{"compound": "GaAlB2N4", "space_group": "P3m1, No. 156", "method": "DFT-PBEsol", "computed widest DOS gap near the Fermi level EF [eV]": 3.666, "computed gap between the highest occupied and lowest unoccupied levels [eV]": 3.666}
{"compound": "Zn2Hg2S3Se", "space_group": "Pmm2, No. 25", "system": "neutral S_Se defect, 32 atoms/cell", "method": "HSE06@PBE", "computed widest DOS gap near the Fermi level EF [eV]": 1.187, "computed gap between the highest occupied and lowest unoccupied levels [eV]": 1.187}
{"compound": "GaAl2N3", "space_group": "Cmc21, No. 36", "system": "neutral N_Ga defect, 24 atoms/cell", "method": "HSE06@PBE", "remark": "doubtful", "computed widest DOS gap near the Fermi level EF [eV]": 1.474, "lab value": "GaAl2N3 (alloy, P63mc): band gap = 4.87 eV (film, optical transmittance and reflectance)"}
{"compound": "W2MoS4Se2", "system": "Fe_W defect (next to 6 S) in a sheet, Fe doping level: 16.7%", "method": "HSE03", "remark": "doubtful: the run may have ended in a false, metastable or unconverged electronic or spin state", "computed widest DOS gap near the Fermi level EF [eV]": 0.421, "computed gap between the highest occupied and lowest unoccupied levels [eV]": 0.421, "net magnetic moment of the simulation cell (spin only) [μ_B]": 1.961, "largest local magnetic moment (spin contribution) [μ_B]": 2.042}
{"compound": "GeSi5N8", "space_group": "Pm, No. 6", "system": "neutral V_N defect (site 1 of 8), 28 atoms/cell", "method": "DFT-PBE", "computed widest DOS gap near the Fermi level EF [eV]": 1.407}
{"compound": "Mg2HgS2Se", "space_group": "P3m1, No. 156", "system": "Br_Se defect, on 1 of 4 sublattice sites", "method": "PBEsol+D3", "computed widest DOS gap near the Fermi level EF [eV]": 0.853, "computed gap between the highest occupied and lowest unoccupied levels [eV]": 0.000}
{"compound": "SiGe2N4", "space_group": "I-42d, No. 122", "method": "DFT-r2SCAN", "computed widest DOS gap near the Fermi level EF [eV]": 3.131, "computed gap between the highest occupied and lowest unoccupied levels [eV]": 3.131}
{"compound": "AgI", "space_group": "I-4m2", "system": "neutral Ag vacancy, under +3% of biaxial strain in the (001) plane, 32-atom cell", "method": "optB86b-vdW", "computed widest DOS gap near the Fermi level EF [eV]": 1.350, "computed gap between the highest occupied and lowest unoccupied levels [eV]": 0.000, "lab value": "undoped AgI (cubic): band gap = 2.8 eV"}
{"compound": "Ga3AlO6", "space_group": "Cm, No. 8", "system": "neutral O_i defect, 30 atoms/cell", "method": "HSE06@PBE", "computed widest DOS gap near the Fermi level EF [eV]": 4.258, "computed gap between the highest occupied and lowest unoccupied levels [eV]": 4.258, "lab value": "Al0.5Ga1.5O3 (alloy, monoclinic beta, C2/m): band gap = 5.15 eV (film, XPS energy loss onset)"}
{"compound": "LaScNb2O8", "space_group": "I-4, No. 82", "system": "neutral Cu_i defect, 24 atoms/cell", "method": "r2SCANh", "computed widest DOS gap near the Fermi level EF [eV]": 1.860, "computed gap between the highest occupied and lowest unoccupied levels [eV]": 1.169, "net magnetic moment of the simulation cell (spin only) [μ_B]": 1, "largest local magnetic moment (spin contribution) [μ_B]": 0.584}
{"compound": "trigonal Cs3Sb2Br9", "space_group": "P-3m1", "system": "Sn substituting for Sb, 1 in 4", "method": "DFT-PBE", "remark": "doubtful: the moment doesn't fit the electron count, so bands are partly filled on this k-mesh", "computed widest DOS gap near the Fermi level EF [eV]": 1.497, "computed gap between the highest occupied and lowest unoccupied levels [eV]": 0.000, "lab value": "undoped Cs3Sb2Br9 (P-3m1): optical gap = 2.52 eV (powder, absorption edge)"}
{"compound": "Sb2Se3", "space_group": "Pnma, No. 62", "system": "neutral V_Se defect (3-fold site), 40 atoms/cell", "method": "PBE+D3(BJ)", "computed widest DOS gap near the Fermi level EF [eV]": 0.651, "computed gap between the highest occupied and lowest unoccupied levels [eV]": 0.651, "lab value": "undoped Sb2Se3 (orthorhombic, Pnma): band gap = 1.2 eV (0 K, approximate)"}
{"compound": "MgZn2S3", "space_group": "P3m1", "system": "under +1% of biaxial strain in the (0001) plane ({111} on the underlying cubic axes)", "method": "HSE06@PBE", "computed widest DOS gap near the Fermi level EF [eV]": 3.642, "computed gap between the highest occupied and lowest unoccupied levels [eV]": 3.642}
{"compound": "MgSiO3", "space_group": "R3c", "system": "neutral Si vacancy, 40-atom cell", "method": "DFT-r2SCAN", "computed widest DOS gap near the Fermi level EF [eV]": 5.864, "computed gap between the highest occupied and lowest unoccupied levels [eV]": 0.000, "lab value": "undoped MgSiO3 (enstatite, Pbca): band gap = 8.8 eV (300 K, normal-incidence specular reflectance)"}
{"compound": "MgZn3O4", "space_group": "P3m1, No. 156", "system": "neutral Mg_Zn defect (site 1 of 6), 48 atoms/cell", "method": "HSE06@PBE", "computed widest DOS gap near the Fermi level EF [eV]": 2.999, "computed gap between the highest occupied and lowest unoccupied levels [eV]": 2.999, "lab value": "Mg0.25Zn0.75O (alloy, wurtzite, P63mc): band gap = 3.8 eV (film, 300 K, optical absorption)"}
{"compound": "HgAl2S4", "space_group": "P-42m", "system": "Cl substituting for S, 25% Cl", "method": "DFT-PBE", "computed widest DOS gap near the Fermi level EF [eV]": 1.012, "computed gap between the highest occupied and lowest unoccupied levels [eV]": 0.000}
{"compound": "W2STe3", "space_group": "P3m1", "system": "I substituting for S, 1 in 4", "method": "r2SCAN+rVV10", "computed widest DOS gap near the Fermi level EF [eV]": 0.517, "computed gap between the highest occupied and lowest unoccupied levels [eV]": 0.000}
{"compound": "wurtzite CdTe", "space_group": "P63mc, No. 186", "method": "AM05", "computed widest DOS gap near the Fermi level EF [eV]": 0.666, "computed gap between the highest occupied and lowest unoccupied levels [eV]": 0.666, "lab value": "CdTe (wurtzite, P63mc): band gap = 1.53 eV (nanostructure, micro-photoluminescence)"}
{"compound": "HfZnO3", "space_group": "R32, No. 155", "system": "neutral O_i defect, 40 atoms/cell", "method": "DFT (LDA)", "computed widest DOS gap near the Fermi level EF [eV]": 3.616, "computed gap between the highest occupied and lowest unoccupied levels [eV]": 3.616}
{"compound": "Li2Sr2CTe", "space_group": "Pmn21, No. 31", "system": "neutral Te_i defect, 24 atoms/cell", "method": "HSE06@PBE", "computed widest DOS gap near the Fermi level EF [eV]": 1.044, "computed gap between the highest occupied and lowest unoccupied levels [eV]": 1.044}
{"compound": "Ge3Si3N8", "space_group": "Cc", "method": "DFT-r2SCAN", "computed widest DOS gap near the Fermi level EF [eV]": 3.634, "computed gap between the highest occupied and lowest unoccupied levels [eV]": 3.634}
{"compound": "cubic RbCdF3", "system": "neutral Cd_i defect, 40 atoms/cell", "method": "DFT-PBE", "computed widest DOS gap near the Fermi level EF [eV]": 1.956, "computed gap between the highest occupied and lowest unoccupied levels [eV]": 1.956}
{"compound": "MgZn5O6", "space_group": "P3m1, No. 156", "system": "neutral V_Zn defect (site 3 of 5), 36 atoms/cell", "method": "DFT-PBE", "remark": "doubtful: the moment doesn't fit the electron count, so bands are partly filled on this k-mesh", "computed widest DOS gap near the Fermi level EF [eV]": 1.013, "computed gap between the highest occupied and lowest unoccupied levels [eV]": 0.000}
{"compound": "SnSi3O8", "space_group": "C2, No. 5", "system": "In_Si defect (site 1 of 2), on 1 of 6 sublattice sites", "method": "DFT-PBEsol", "computed widest DOS gap near the Fermi level EF [eV]": 3.151, "computed gap between the highest occupied and lowest unoccupied levels [eV]": 0.000}